| Compound | Symmetry | Case | Functional | Remark | Calculated band gap E<sub>g</sub> [eV] | measured |
|---|---|---|---|---|---|---|
| RuCo<sub>2</sub>NiSi<sub>8</sub> | R3m | -3% uniaxial strain along [1-100] | PBE | - | 0.00 | - |
| Li<sub>2</sub>Ga<sub>2</sub>Se<sub>3</sub>Te | P3m1 | - | PBE+D3 | - | 0.00 | - |
| In<sub>8</sub>P<sub>5</sub>As<sub>2</sub>Sb | R3m | - | r²SCAN | - | 0.00 | - |
| Mo2Se3Te | P3m1 | P3m1 order with 24% unlike pairs | HSE06@PBE | - | 1.00 | Mo2Se3Te (alloy, P63/mmc): optical gap 1.42 eV (1 layer, photoluminescence peak) |
| WMo2Si6 | C222 | +1.5% biaxial strain in the (010) plane, other dimensions held | PBE | - | 0.00 | - |
| RbMgF<sub>3</sub> | Pm-3m | on the lattice of KMgF3 | LDA | - | 7.92 | - |
| Na<sub>2</sub>Mg<sub>2</sub>CS | P4mm | -1.5% biaxial strain in the (001) plane | HSE06@PBE | - | 1.52 | - |
| SrRuNO<sub>2</sub> | P4/mmm | - | r²SCAN | - | 0.00 | - |
| GaAl<sub>3</sub>O<sub>6</sub> | R-3 | +1% uniaxial strain along [11-20] | PBEsol | - | 4.31 | GaAl3O6 (alloy, R-3c): band gap 7.88 eV (film, XPS energy-loss onset) |
| CdMnO2 | P3m1 | - | LDA | - | 0.00 | - |
| Ti<sub>4</sub>PtNi<sub>3</sub>Si<sub>4</sub> | Pm | +2.4% biaxial strain in the (001) plane, other dimensions held | r²SCAN | - | 0.00 | - |
| Ca<sub>2</sub>SbPO<sub>6</sub> | Fm-3m | at 4 GPa | HSE06@PBE | - | 2.91 | - |
| InGaO3 | R3c | - | HSE06@PBE | - | 3.30 | InGaO3 (β-Ga2O3 type, C2/m): band gap 3.3 eV (approximate) |
| lacunar spinel Mo<sub>4</sub>GaSe<sub>8</sub> | - | +1% biaxial strain in the (111) plane | PBE+rVV10L | doubtful: the cells may differ in a second way, such as a distortion that only some of them made, so their differences needn't come from the stated change | 0.18 | - |
| InAlO<sub>3</sub> | R3c | +2% biaxial strain in the (0001) plane, other dimensions held | HSE06@PBE | - | 3.77 | - |
| ZnCd2Hg3S3Te3 | Cm | - | PBEsol | - | 0.00 | - |
| Ba<sub>2</sub>ZrPbO<sub>6</sub> | Fm-3m | +0.75% biaxial strain in the (111) plane | r2SCAN+rVV10 | - | 2.54 | - |
| Sc3InN4 | Pm-3m | -2.4% biaxial strain in the (001) plane | PBE+D2 | - | 0.33 | - |
| Mo<sub>4</sub>Se<sub>5</sub>Te<sub>3</sub> | P3m1 | - | HSE06@PBE | - | 0.74 | - |
| AgInSTe | I212121 | - | HSE06@PBE | - | 0.99 | - |
| MnBi<sub>2</sub>Te<sub>4</sub> | R-3m | -4.5% uniaxial strain along [11-20] | PBE+D3(BJ) | doubtful: the gap is so narrow that the bands may be crossed or inverted | 0.10 | unstrained MnBi2Te4 (R-3m): band gap 0.17 eV (single crystal, 30 K, infrared interband onset) |
| Cs<sub>2</sub>HfMgBr<sub>6</sub> | P-3m1 | - | PBEsol | - | 0.00 | - |
| PtAsF | - | sheet, +3% uniaxial strain in its plane, at right angles to a shortest lattice vector, other dimensions held | PBE | - | 1.84 | - |
| LiBPbO4 | I-4 | on the lattice of LiBGeO4 | LDA | - | 1.71 | - |